First-principles data

TiAu₂ in #139 / r2SCAN / atomic volume: 17 A^3/atom [measured: volume 16.74 Å³/atom (diffraction)]